Calculated properties

Ca2F3Cl (space group R3m)
functional: HSE06@PBE
theoretical E_g: 7.53 eV

Ba2SnNbO6 (space group P4/mmm, No. 123)
functional: r²SCAN
remark: doubtful: it includes the strain energy of another functional's geometry
formation energy per atom: -2.81 eV per atom

PbBi2Se4, nanosheet, uniaxially strained in-plane by +3%, normal to a shortest lattice vector, remaining dimensions unchanged
functional: SCAN
electron band mass: 0.12 m0

Zr2CSn MAX phase (space group P63/mmc, No. 194), (0001) in-plane biaxial strain of +1.5%, no out-of-plane cell relaxation
functional: GGA-PBEsol
average DOS within approximately ±0.2 eV of the Fermi level: 0.394 states/eV per atom
energy relative to the unstrained structure: 7.222 meV atom⁻¹
avg. in-plane stress (+ = tension): 4.476 GPa

ordered Sn0.125Ge0.125Si0.75 (space group P-42m, No. 111)
functional: PBE0
theoretical E_g: 1.44 eV

IrMoO5 (space group Amm2, No. 38), (001) in-plane biaxial strain of +1.6%, no out-of-plane cell relaxation
functional: SevenNet-0 (machine-learned potential)
energy relative to the unstrained structure: 10.08 meV atom⁻¹
avg. in-plane stress (+ = tension): 7.021 GPa

Ti4Ir7Co (space group C2/m, No. 12)
functional: RPBE
average DOS within approximately ±0.4 eV of the Fermi level: 1.240 states/eV per atom

ordered SnS0.75Se0.25, nanosheet, isotropic in-plane strain of +0.75%
functional: RPBE
remark: doubtful
ionization potential (IP): 4.07 eV

Ba2TaIrO6 (space group P4/mmm)
functional: CHGNet 0.3.0 (machine-learned potential)
mean atomic volume: 14.1 Å^3/atom

w-boron nitride, -1.2% [1-100] uniaxial strain
functional: HSE06@PBE
theoretical E_g: 6.51 eV
measured: unstrained BN (hexagonal, P63/mmc): band gap 6.0 eV

CoAg (space group Cmmm, No. 65)
functional: EAM (force field)
wavenumber of the lowest-lying optical phonon at the Brillouin zone centre (negative if imaginary): -70.46 cm-1

MgGeAs2 (magnesium germanium arsenide) (space group Pna21, No. 33)
functional: SevenNet-l3i5 (machine-learned potential)
compression modulus: 55 GPa

ordered SrZr0.5Ti0.5O3 (space group P4/mcc, No. 124), (001) plane strained biaxially by +2%
functional: optB88-vdW
energy relative to the unstrained structure: 9.157 meV atom⁻¹
avg. in-plane stress (+ = tension): 5.552 GPa

ZnSiSb2 (space group P4/mmm)
functional: GGA-PBEsol
remark: doubtful
average DOS within approximately ±0.2 eV of the Fermi level: 0.455 states/eV per atom

MnFeNi2 (space group Pmmm)
functional: AM05
magnetization M: 0.00 μB per atom

Ga3InN4 (space group P-43m)
functional: PET-OMAD-S (machine-learned potential)
formation energy per atom: -0.42 eV per atom

AlBN2 (space group P-4m2, No. 115), (100) plane strained biaxially by -2%
functional: GGA-PBE
mean atomic volume: 7.9 Å^3/atom

tetragonal germanium disulfide (space group I-42d, No. 122)
functional: PBE+D3(BJ)
m_h* (harmonic average over directions): 0.571 m0

ordered Si0.5Ge0.5 (space group Pm, No. 6)
functional: LDA
compression modulus: 86 GPa

W3Ag (space group P2/m, No. 10)
functional: PET-MAD-S 1.6 (machine-learned potential)
wavenumber of the lowest-lying optical phonon at the Brillouin zone centre (negative if imaginary): 73.81 cm-1

GeWO5 (space group Pmm2, No. 25)
functional: GGA-PBEsol
remark: doubtful: the gap is so narrow that the bands may be inverted
electron band mass: 0.25 m0

GeSi5C6 (space group P3m1, No. 156)
functional: GGA-PBEsol
mean atomic volume: 10.7 Å^3/atom

MoP (space group P-6m2)
functional: PET-MAD-S 1.6 (machine-learned potential)
mean atomic volume: 14.4 Å^3/atom
measured: volume 14.35 Å³/atom (diffraction)

Zn6WTeN8 (space group Pm, No. 6), -1.2% [001] uniaxial strain
functional: GGA-PBEsol
longest N–X distance (X = first-shell neighbor): 2.052 Å
average transverse strain: 0.367 %